First-principles data

Formula	Symmetry	System	Method	Remark	Result	experiment
monoclinic ordered Ge0.5Si0.5O2	Cc, #9	-	HSE06@PBE	-	calculated min. direct gap 6.644 eV	-
Heusler TaRu2Al	-	at a pressure of 5 GPa	GGA-PBE	-	lattice parameter a 6.143 Å; crystallographic density Dx 11.75 g/cm3; mean nearest-neighbour distance 2.660 Å; shortest Ta–neighbor distance in the first coordination shell 2.660 Å; largest Ta–ligand distance in the first coordination shell 2.660 Å; volume change -1.955 %	TaRu2Al (Fm-3m) at ambient pressure: a = 6.13 Å (powder X-ray diffraction)
BeCd4Zn3Te8	Pm	-	r²SCAN	-	electron effective mass 0.14 mₑ	-
tetragonal MnFeCoPd	P4mm, #99	-	GGA-PBEsol	-	volume 12.1 Å3/atom	-
tetragonal TiWZn6	P4/mmm, #123	biaxial ε∥ = +1%, (001) plane	vdW-DF2	-	electronic density of states near the Fermi level (within about 0.2 eV) 0.420 states/eV per atom; strain energy per atom 1.562 meV/atom; mean in-plane normal stress in the tension-positive convention 1.383 GPa	-
orthorhombic Ba3ZrSn2O9	Cmmm, #65	-	rigid-ion Morse (force field)	-	volume 14.3 Å3/atom	-
cubic zinc(II) sulfide	-	-	GGA-PBEsol	-	volume 19.2 Å3/atom	volume = 19.09 Å³/atom (diffraction)
cubic cadmium(II) sulfide	F-43m, #216	biaxial ε∥ = -3%, (111) plane	TPSS	-	electron effective mass 0.13 mₑ	unstrained CdS (phase not stated): electron mass = 0.21 m_e (weighted average over directions)
orthorhombic calcium carbonate	Pnma, #62	biaxial ε∥ = +1.6%, (001) plane	GGA-PBEsol	doubtful	harmonic mean of the directional hole effective masses 2.632 mₑ	-
Ru3PtNi3Ge4	P3m1	-	r²SCAN	-	calculated Eg 0.00 eV	-
Na2Mg2CS	P4mm	+0.75% biaxial strain in the (001) plane	r²SCAN	-	electron effective mass 0.21 mₑ	-
rhombohedral AlIn3PSb3	R3m, #160	-	r²SCAN	-	lowest Γ-point phonon frequency excluding acoustic modes (imaginary reported as negative) 45.29 1/cm	-
InGaO3	P63/mmc	-1.6% biaxial strain in the (0001) plane	GGA-PBE	-	lattice parameter a 3.315 Å; c-axis lattice parameter 12.40 Å; crystallographic density Dx 6.543 g/cm3; mean nearest-neighbour distance 2.009 Å; shortest O–neighbor distance in the first coordination shell 1.914 Å; largest O–ligand distance in the first coordination shell 2.205 Å	unstrained InGaO3 (P63/mmc): a = 3.31, c = 12.039 Å (diffraction)
corundum-type lutetium(III) sulfide	-	-	optB88-vdW	-	calculated min. direct gap 2.592 eV	-
trigonal ordered Cd0.875Zn0.125S	P3m1, #156	biaxial ε∥ = +0.8%, (11-20) plane	Stillinger-Weber (force field)	-	volume 24.4 Å3/atom	-
hexagonal LiAlPF	P6_3mc, #186	-	GGA-PBE	doubtful: it includes the strain energy of another functional's geometry	formation energy from the elements -1.23 eV/atom	-
tetragonal Ag3In4	I4/mmm, #139	biaxial ε∥ = +1.5%, (001) plane	PBE+D3(BJ)	-	electronic density of states near the Fermi level (within about 0.2 eV) 0.330 states/eV per atom	-
monoclinic ScGaAl2N4	Cm, #8	at a pressure of 10 GPa	GGA-PBE	doubtful	harmonic mean of the directional hole effective masses 2.002 mₑ	-
monoclinic W2Mo2S7Se	Pm, #6	biaxial ε∥ = -0.8%, (001) plane	r2SCAN+D3(BJ)	-	volume 18.0 Å3/atom	-
rhombohedral Ag4As4Se7S	R3m, #160	-	HSE03	-	calculated Eg 0.19 eV	-
cubic Na2PtH6	Fm-3m, #225	-	GW (G0W0 from PBE)	-	calculated min. direct gap 6.613 eV	-
monoclinic ScCu2InO4	C2/m, #12	-	GGA-PBEsol	-	average distance from the In site to its 6 nearest neighbors 2.181 Å	-
Na2PO8Cl	P3	-	GGA-PBEsol	-	c-axis lattice parameter 10.30 Å; crystallographic density Dx 1.288 g/cm3; mean nearest-neighbour distance 1.616 Å; shortest Cl–neighbor distance in the first coordination shell 1.454 Å; largest Cl–ligand distance in the first coordination shell 1.455 Å	-
monoclinic ordered Ta0.5Nb0.5W	P2/m, #10	-1.5% uniaxial deformation along [010]	GGA-PBE	-	electronic density of states near the Fermi level (within about 0.2 eV) 0.710 states/eV per atom; strain energy per atom 2.536 meV/atom; uniaxial normal stress (compression negative) -3.280 GPa	-